RuCo2Si2 [R3m, No. 160] | DFT (LDA) | magnetization M: 0.16 μB/atom
TaFe4Zn [F-43m] | DFT (LDA) | magnetization M: 0.78 μB/atom
RuIr2Co [Pmmm], spins up-up-down | MS0 | magnetization M: 0.09 μB/atom
Co3Ge2S2 [R-3m, No. 166], sheared by +2.25% between the [0001] and [1-100] axes | DFT-r2SCAN | magnetization M: 0.14 μB/atom
RuRb4O4 [C2/m, No. 12], lattice fixed to that of Cs4RuO4 | DFT-HSE06 | magnetization M: 0.22 μB/atom
GaCo4Pt4 [I4/mmm, No. 139] | DFT (LDA) | magnetization M: 0.82 μB/atom
MnTi2Ba3O9 [P63/mmc, No. 194] | PBE+U | magnetization M: 0.20 μB/atom
Ni5Pd2Co5 [C2/m, No. 12], under biaxial strain of -3% in the (010) plane | DFT-PBEsol | magnetization M: 1.02 μB/atom
Fe6ZrGe4Si2 [P6/mmm, No. 191] | DFT (LDA) (remark: doubtful) | magnetization M: 0.00 μB/atom
Ni4CoPt [Pmmm, No. 47], lattice fixed to that of MnCoNi4 | SCAN+rVV10 | magnetization M: 0.85 μB/atom
CsPrCdSe3 [Cmcm] | DFT-PBEsol | magnetization M: 0.33 μB/atom
Cu2Cr3SbS8 [R-3m] | DFT-HSE06 | magnetization M: 0.64 μB/atom
Sn4CrC5 [P3m1, No. 156] | DFT-r2SCAN | magnetization M: 0.20 μB/atom
CoMoNb2 [P4/mmm, No. 123] | DFT-PBEsol | magnetization M: 0.00 μB/atom
V2TiSe4Te2 [P-6m2] | DFT (LDA) (remark: doubtful: the smearing may have much effect on the result) | magnetization M: 0.12 μB/atom
Fe2BC3 [Fmm2] | SCAN+rVV10 | magnetization M: 0.78 μB/atom
CrNaTe2 [R-3m, No. 166], lattice fixed to that of AgCrTe2 | DFT-HSE06 | magnetization M: 0.75 μB/atom; vs lab value: unstrained CrNaTe2 (P-3m1): saturation moment per atom = 0.65 μB (single crystal, in a saturating field, 2 K, SQUID magnetometry)
InCo6Fe5 [Immm, No. 71], under biaxial strain of +0.8% in the (001) plane | DFT-PBEsol | magnetization M: 1.95 μB/atom
USSe [Pnma], +1.5% uniaxial strain along [100], other dimensions held | DFT-r2SCAN | magnetization M: 0.67 μB/atom; vs lab value: USSe (Pnma): net moment = 0.363 μB/atom (at 2 K, by SQUID magnetometry, on a single crystal)
La2Mn2O5 [Pbam] | vdW-DF2 | magnetization M: 0.80 μB/atom
B19 AuTi [Pmma, No. 51] | DFT-r2SCAN | magnetization M: 0.55 μB/atom
Pd3Pt2Ni3 [R3m], at 8 GPa | DFT-PBEsol | magnetization M: 0.44 μB/atom
InRh2Mn [P4/mmm, No. 123] | optB86b-vdW | magnetization M: 1.08 μB/atom
VZr2HfN4 [Cm, No. 8] | HISS | magnetization M: 0.00 μB/atom
Ti2IrRhCo2Al2 [P-4m2] | vdW-DF-cx | magnetization M: 0.21 μB/atom
CuPd2Co2 [I4mm, No. 107] | optPBE-vdW | magnetization M: 0.74 μB/atom
PuSbTe [P4/nmm, No. 129] | LDA (VWN) | magnetization M: 1.63 μB/atom
Fe5CoNi [Cm] | DFT-r2SCAN | magnetization M: 2.37 μB/atom
Cr2Se2ClI [Pmm2], +1% biaxial strain in the (001) plane | MVS | magnetization M: 1.00 μB/atom
Mn4Co3Fe2 [C2/m, No. 12], lattice fixed to that of Fe2Co3Pt4 | DFT-r2SCAN | magnetization M: 2.93 μB/atom
Bi2FeY6 [P-62m, No. 189] | DFT-PBEsol | magnetization M: 0.05 μB/atom
NiRu2CoLa2 [C2/m, No. 12], lattice fixed to that of La2IrRu2Ni | DFT-r2SCAN | magnetization M: 0.26 μB/atom